{"compound": "CrFeCuIn", "space_group": "P4mm", "system": "at 2 GPa", "method": "PBE", "remark": "not the ground state", "net moment [μB/atom]": 1.30}
{"compound": "Ca₂CuVF₁₀", "space_group": "P-1", "method": "PBE+U", "net moment [μB/atom]": 0.00}
{"compound": "YFe2NiZn2", "space_group": "P6/mmm", "method": "PBE", "net moment [μB/atom]": 0.78}
{"compound": "FePtPdNi", "space_group": "Pmmm", "system": "at 4 GPa", "method": "PBE", "net moment [μB/atom]": 1.16}
{"compound": "silver chromium diselenide", "space_group": "R3m", "system": "spins alternating (10-11) planes", "method": "PBEsol", "net moment [μB/atom]": 0.00, "experiment": "AgCrSe2 (hexagonal delafossite-type, polar R3m): saturation moment per atom = 0.7 μB (single crystal, in a saturating field, pulsed-field magnetization)"}
{"compound": "B1 chromium(III) nitride", "method": "PBEsol", "remark": "not the ground state", "net moment [μB/atom]": 0.94}
{"compound": "hcp cobalt metal", "method": "LDA", "net moment [μB/atom]": 1.57, "experiment": "saturation moment per atom = 1.72 μB (bulk)"}
{"compound": "MnCoPd₂", "space_group": "Pmmm", "system": "on the lattice of MnCoNi2", "method": "LDA", "net moment [μB/atom]": 0.00}
{"compound": "Ag₂FeSi₂O₆", "space_group": "Fdd2", "method": "PBE+U", "net moment [μB/atom]": 0.36}
{"compound": "ReSeTe", "space_group": "P3m1", "method": "LDA", "net moment [μB/atom]": 0.00}
{"compound": "Ti₅Fe₄Sb₄", "space_group": "R3m", "method": "PBE", "net moment [μB/atom]": 0.06}
{"compound": "Lu₄MnGe₈", "space_group": "Pmm2", "method": "PBE", "net moment [μB/atom]": 0.19}
{"compound": "CoZn₅O₆", "space_group": "P3m1", "system": "+1% biaxial strain in the (0001) plane", "method": "PBE", "net moment [μB/atom]": 0.25}
{"compound": "dipotassium hexaiodorhenate", "space_group": "Fm-3m", "method": "HSE06@PBE", "remark": "not the ground state", "net moment [μB/atom]": 0.33}
{"compound": "Mn₃AlC", "space_group": "Pm-3m", "system": "spins alternating (111) planes", "method": "TPSS", "net moment [μB/atom]": 0.00, "experiment": "Mn3AlC (Pm-3m): net moment = 0.72 μB/atom (extrapolated to 0 K, from the saturation magnetisation, on an induction-melted alloy)"}
{"compound": "KCuVN₂", "space_group": "P-4m2", "system": "+2% uniaxial strain along [110]", "method": "WC", "net moment [μB/atom]": 0.19}
{"compound": "CsLiCoF₄", "space_group": "P4/mmm", "method": "r2SCAN+rVV10", "net moment [μB/atom]": 0.00}
{"compound": "AgCrSeTe", "space_group": "R3m", "system": "at 4 GPa", "method": "PBEsol", "net moment [μB/atom]": 0.75}
{"compound": "TaCoTi", "space_group": "P3m1", "method": "RPBE", "net moment [μB/atom]": 0.24}
{"compound": "CsRbMn₂F₁₀", "space_group": "Pmc2₁", "method": "PBE+U", "net moment [μB/atom]": 0.43}
{"compound": "chromium monoantimonide", "space_group": "P6₃/mmc", "system": "started as wurtzite", "method": "AM05", "net moment [μB/atom]": 1.53}
{"compound": "BaLaCo₂O₆", "space_group": "P4/mmm", "system": "spins ferromagnetic", "method": "PBEsol", "remark": "doubtful", "net moment [μB/atom]": 0.44, "experiment": "Ba0.5La0.5CoO3 (P4/mmm): saturation moment per atom = 0.4 μB (5 K, SQUID magnetometry)"}
{"compound": "Mn₂GaAlGe₂", "space_group": "P4mm", "system": "-2.4% biaxial strain in the (110) plane", "method": "LDA (VWN)", "net moment [μB/atom]": 0.50}
{"compound": "AsVTe₄", "space_group": "Cmmm", "system": "at 0.5 GPa", "method": "PBEsol", "net moment [μB/atom]": 0.15}
{"compound": "PbMnI₄", "space_group": "R-3m", "method": "HSE06", "net moment [μB/atom]": 0.83}
{"compound": "HfVO₄", "space_group": "Cm", "method": "mBJ", "net moment [μB/atom]": 0.17}
{"compound": "CoPd", "space_group": "R-3m", "method": "r2SCAN", "net moment [μB/atom]": 1.11, "experiment": "CoPd (alloy, Fm-3m): saturation moment per atom = 1.165 μB (magnetic induction)"}
{"compound": "Cs₄SbFeO₅", "space_group": "Cm", "method": "r2SCAN", "net moment [μB/atom]": 0.46}
{"compound": "Sr₅Cr₅Si₆", "space_group": "Cm", "system": "on the lattice of Sr5Mo5Si6", "method": "PBEsol", "remark": "doubtful", "net moment [μB/atom]": 0.25}
{"compound": "ordered W₀.₇₅Mo₀.₂₅Fe₂", "space_group": "P3m1", "method": "PBE", "remark": "doubtful", "net moment [μB/atom]": 0.40}
{"compound": "CrZn3As2Cl2", "space_group": "Cmm2", "system": "+2.25% shear strain between [010] and [001]", "method": "PBEsol", "net moment [μB/atom]": 0.50}
{"compound": "TiYAl₂O₆", "space_group": "P4/mmm", "system": "on the lattice of LuYAl2O6", "method": "PBEsol", "net moment [μB/atom]": 0.10}